Formula  Symmetry  System  Functional  Remark  Result  experimental value
In2SeS  P-3m1  -  DFT (LDA)  -  elastic constant C13 15.38 GPa; elastic constant C33 40.31 GPa; elastic constant C44 9.56 GPa; Poisson's ratio (Hill average) 0.283  -
AlInScN₃  P3m1  +1.5% uniaxial strain along [11-20]  DFT-r2SCAN  -  mean transverse strain -0.350 %  -
InB₃Sb₄  R3m  -  PET-OMat-S (machine-learned potential)  -  elastic constant C11 137.2 GPa; elastic constant C12 37.14 GPa; elastic constant C13 24.80 GPa; elastic constant C33 60.38 GPa; elastic constant C44 -0.58 GPa  -
antiperovskite ZnMn₃C  -  no spin  DFT-PBE  -  volume 11 Å³ per atom  -
thallium bismuth diselenide  R3̄m  +1% biaxial strain in the (0001) plane  DFT-PBEsol  -  strain normal to the (0001) plane -1.161 %  -
GaInNSb  Pmc2₁  +2% uniaxial strain along [001]  PET-OMAD-S (machine-learned potential)  -  volume 21 Å³ per atom  -
HgSiSe₃  Cm  at 1.5 GPa  rVV10  -  volume 25 Å³ per atom  -
In4Ga4As7Sb  Amm2  -1.6% uniaxial strain along [100]  DFT-PBEsol  -  volume 26 Å³ per atom  -
Mo₂NbZrN₄  P2/m  -  DFT-PBEsol  -  volume 10 Å³ per atom  -
SnVS₄  Cmmm  -  MS2  -  density of states within about 0.2 eV of the Fermi level 0.256 states/eV per atom; spin polarisation near the Fermi level 66.10 %; largest spin moment on one atom 1.303 μB  -
ordered Hf₀.₇₅Ti₀.₂₅O₂  P4/mmm  at 20 GPa  DFT-PBE  -  volume 10 Å³ per atom  -
TiZrCa₂O₆  P4/mmm  -  DFT-PBEsol  -  energy of formation -3.2 eV per atom  -
Sn₂GeSiO₈  P3m1  -  MACE-MPA-0 (machine-learned potential)  -  lowest optical phonon at the zone centre (negative if imaginary) -214.1 cm⁻¹  -
GaCsF₄  I4̄m2  -  DFT (LDA)  -  computed band gap 5.6 eV  -
WRuO₅  I4mm  +0.75% shear strain between [100] and [001]  DFT-PBE  -  computed band gap 0.0 eV  -
BaAl2HfO6  R32  at 4.5 GPa  PET-OMAD-S+D3(BJ) (machine-learned potential)  -  volume 10 Å³ per atom  -
alpha-MnTe  P63/mmc  -3% biaxial strain in the (0001) plane, other dimensions held  PBE+rVV10L  -  net moment 0.0 μB per atom  -
aluminium  Fm3̄m  -  DFT-PBEsol  -  volume 16 Å³ per atom  volume 16.60 Å³/atom (diffraction)
Co2PtNi5  P4/mmm  -  EAM (force field)  -  elastic constant C44 107.7 GPa  -
ordered Hf₀.₅Zr₀.₅O₂  Pmn2₁  -  HSE06@PBE  -  computed smallest direct gap 5.725 eV  -
rhombohedral elemental antimony  -  +1% uniaxial strain along [11-20]  PET-MAD-S 1.6 (machine-learned potential)  -  energy relative to the unstrained cell 0.521 meV/atom; uniaxial stress, positive in tension 0.543 GPa  -
Hf₅Ge₃  P6₃/mcm  -0.5% biaxial strain in the (10-10) plane  DFT-PBE  -  volume 19 Å³ per atom  -
SnTiF₈  -  2D form, -2% biaxial strain in its plane  optB86b-vdW  -  ionization potential 10.9 eV  -
SnGeSi₂O₈  Pmmm  +1.5% shear strain between [100] and [001]  DFT-PBE  -  mean electron mass 0.28 electron masses  -
GaAlAsSb  R3m  +1% uniaxial strain along [0001]  DFT-PBEsol  -  lattice constant a 4.163 Å; lattice constant c 20.69 Å; density 4.707 g/cm³; mean distance to the nearest neighbour 2.515 Å; shortest distance from Sb to its first shell of neighbours 2.596 Å; longest distance from Sb to its first shell of neighbours 2.685 Å  -
zinc(II) chloride  R3̄m  -  PBE+D3(BJ)  -  volume 21 Å³ per atom  ZnCl2 (P21/c): volume 25.33 Å³/atom (diffraction)
CuLiH₂  R3̄m  started as C2/m  DFT (LDA)  -  mean electron mass 0.15 electron masses  -
TiGa  P4/nmm  -  SCAN  -  density of states within about 0.2 eV of the Fermi level 0.864 states/eV per atom; mean Fermi velocity 2.720 10⁵ m/s  -
W₂CdMgO₈  P2  -  PET-OMat-S (machine-learned potential)  -  shear modulus (Hill average) 52.61 GPa; Young's modulus (Hill average) 138.3 GPa; Poisson's ratio (Hill average) 0.315; longitudinal speed of sound in a polycrystal 5.247 km/s; transverse speed of sound in a polycrystal 2.728 km/s; elastic Debye temperature 392.9 K  -
Zn₂MgO₃  P3m1  -  DFT-PBEsol  -  volume 12 Å³ per atom  -
Ge  Cmcm  -  HSEsol  doubtful: the step to a band edge, which was taken from another method's bands, may not hold here  computed band gap 0.7 eV  -
ordered W₀.₅Mo₀.₅Al₅  P312  -0.75% uniaxial strain along [1-100]  optB88-vdW  -  density of states within about 0.4 eV of the Fermi level 0.180 states/eV per atom  -